First-principles data

At the HSEsol+SOC level, PtTiGeSi [Pmn2_1, #31] shows a volume of 15.5 Å³/atom.
Measurements on Ru (P63/mmc) find a volume of 13.55 Å³/atom (diffraction). At the r2SCAN level, Ru shows a volume of 13.5 Å³/atom.
According to PET-OMAD-S (machine-learned potential), Ti2TaAl3 [Cmmm] has a volume of 15.9 Å³/atom.
At the r2SCAN+SOC level, NbMo5 [Cmmm] shows a volume of 16.0 Å³/atom.